Within PET-OMat-S (machine-learned potential), Li2SrI4 (C2/m) (remark: without LO-TO splitting) is found to have a top zone-centre optical mode of 293 cm⁻¹.

Within MACE-MPA-0 (machine-learned potential), NaLiSeO4 (I-4) is found to have a softest optical mode frequency at q = 0 (negative if unstable) of 114.6 cm⁻¹.

Within PBEsol, orthorhombic BiIn<sub>2</sub>S<sub>6</sub>Sb (Pmn2<sub>1</sub>) (ε<sub>biax</sub> = +0.75% in the (100) plane) is found to have a strain energy of 0.532 meV per atom and an avg. in-plane stress (+ = tension) of 0.474 GPa.

Within r²SCAN+D3(BJ), WMoS3Se (P3m1) (+3.6% uniaxial strain along [0001]) (remark: without LO-TO splitting) is found to have a top zone-centre optical mode of 467 cm⁻¹.

MgLaPtAu (R3m) was studied in r2SCAN, where its electron-phonon resistivity at 300 K equals 17 μΩ cm.

cubic AlCuScZn (F-43m) was studied in HSE06, where its B<sub>0</sub> equals 98 GPa.

ZrTiO4 (C2) (+3% biaxial strain in the (001) plane, other dimensions held) was studied in rigid-ion Morse (force field) (remark: doubtful), where its strain energy equals 33.96 meV per atom and its avg. in-plane stress (+ = tension) equals 12.88 GPa.

Within LDA, rhombohedral BNb<sub>2</sub> (R3m) is found to have a density of electronic states g(E) within roughly 0.2 eV on either side of the Fermi level of 0.789 states/eV per atom.

TiNi2As2 (P-3m1) was studied in PET-OMat-S (machine-learned potential), where its softest optical mode frequency at q = 0 (negative if unstable) equals 103.7 cm⁻¹.

Within r2SCAN, rhombohedral C<sub>2</sub>NbZr (R3m) is found to have a softest optical mode frequency at q = 0 (negative if unstable) of 150.0 cm⁻¹.

Within DD-r²SCANH, YInO3 (P63cm) is found to have a computed bandgap of 4.6 eV. Experiment gives it a band gap of 3.8 eV (powder, diffuse reflectance edge).

Within PBEsol, hexagonal C<sub>2</sub>GeMgMo<sub>4</sub> (P-6m2) is found to have a density of electronic states g(E) within roughly 0.2 eV on either side of the Fermi level of 0.501 states/eV per atom, a Hill-averaged shear modulus G<sub>H</sub> of 106.9 GPa, an isotropic Young's modulus in the Voigt–Reuss–Hill (VRH) scheme of 266.8 GPa, a stiffness matrix element C11 of 316.8 GPa, a stiffness matrix element C12 of 87.38 GPa and a stiffness matrix element C13 of 122.8 GPa.

Within PBEsol, tetragonal Cl<sub>4</sub>CuSr (I4/mcm) (remark: not the ground state) is found to have a softest optical mode frequency at q = 0 (negative if unstable) of 47.74 cm⁻¹.

orthorhombic C<sub>3</sub>Nb<sub>2</sub>Ta (Immm) was studied in PET-MAD-S 1.6 (machine-learned potential) (remark: without LO-TO splitting), where its top zone-centre optical mode equals 585 cm⁻¹.

Within r²SCAN+D3(BJ), monoclinic MoSSe (Cm) (ε<sub>biax</sub> = +2.25% in the (100) plane) (remark: without LO-TO splitting) is found to have a top zone-centre optical mode of 429 cm⁻¹. Experiment gives MoSSe (P3m1) a highest zone-centre phonon of 442 cm⁻¹ (film, 1 layer, 10 K, Raman).

tetragonal Cu<sub>7</sub>Rh (P4/mmm) was studied in PBEsol, where its electron-phonon resistivity at 300 K equals 6 μΩ cm.

monoclinic InPSc<sub>2</sub> (C2/m) was studied in SOGGA11, where its density of electronic states g(E) within roughly 0.4 eV on either side of the Fermi level equals 0.554 states/eV per atom.

Within PBEsol, rhombohedral CdLuOP (R-3m) is found to have a formation energy from the elements of -1.7 eV/atom.

ScAlO3 (P21/m) (-3% biaxial strain in the (100) plane) was studied in r2SCAN, where its strain energy equals 17.72 meV per atom and its avg. in-plane stress (+ = tension) equals -8.136 GPa.

Within r2SCAN, tetragonal LaPSc (I4/mmm) is found to have a B<sub>0</sub> of 75 GPa.

orthorhombic FeB<sub>4</sub> (iron tetraboride) (Immm) was studied in PET-OMat-S (machine-learned potential), where its mean atomic volume equals 7 Å^3/atom. In experiments on FeB4 (Pnnm), the volume is 7.28 Å³/atom (diffraction).

Within EAM (force field), trigonal Au<sub>2</sub>MoPt<sub>2</sub> (P-3m1) ([1-100] axis strained uniaxially by -1%) (remark: without LO-TO splitting) is found to have a top zone-centre optical mode of 189 cm⁻¹.

rhombohedral MgCN<sub>2</sub> (magnesium cyanamide) (R-3m) (ε = -3% along [11-20], all other strain components zero) was studied in DD-r²SCANH, where its computed E<sub>g</sub> (direct) equals 7.329 eV.

Within LDA, orthorhombic N<sub>4</sub>Sc<sub>2</sub>W (Fddd) is found to have a mean atomic volume of 12 Å^3/atom.

Within PBEsol, tetragonal CoP<sub>2</sub>RuTi (I-4m2) is found to have a formation energy from the elements of -0.8 eV/atom.

Zr2PdZn3In2 (P-4m2) was studied in LDA, where its density of electronic states g(E) within roughly 0.2 eV on either side of the Fermi level equals 0.438 states/eV per atom.

Within PET-OMat-S (machine-learned potential), orthorhombic NiGe<sub>2</sub> (nickel digermanide) (Pnnm) is found to have a mean atomic volume of 16 Å^3/atom.

Within PBEsol, cubic CaF<sub>6</sub>K<sub>2</sub>Zn (Fm-3m) (remark: doubtful) is found to have a hole effective mass (harmonic mean over directions) of 1.928 m_e.

orthorhombic GaRhS (Pmn2<sub>1</sub>) ([010] axis strained uniaxially by -1%) was studied in PBEsol, where its mean atomic volume equals 16 Å^3/atom.

trigonal HfMoP<sub>4</sub>Ta<sub>2</sub> (P3m1) was studied in PBEsol, where its softest optical mode frequency at q = 0 (negative if unstable) equals 99.76 cm⁻¹.

Within PET-OMat-S (machine-learned potential), YTi2Fe3 (P4/mmm) is found to have a Hill-averaged shear modulus G<sub>H</sub> of 55.51 GPa, an isotropic Young's modulus in the Voigt–Reuss–Hill (VRH) scheme of 146.6 GPa, a stiffness matrix element C11 of 254.1 GPa, a stiffness matrix element C12 of 73.68 GPa, a stiffness matrix element C13 of 81.59 GPa and a stiffness matrix element C33 of 244.8 GPa.

Within r2SCAN, orthorhombic Au<sub>4</sub>K<sub>2</sub>Rb<sub>2</sub>S<sub>3</sub>Se (Imm2) is found to have a hole effective mass (harmonic mean over directions) of 0.903 m_e, a highest Gamma-point phonon wavenumber of the calculated cell of 330.7 cm⁻¹ and a ΔH<sub>mix</sub> relative to RbKAu<sub>2</sub>S<sub>2</sub> (Amm2) and RbKAu<sub>2</sub>Se<sub>2</sub> (Amm2) of 3.010 meV per atom.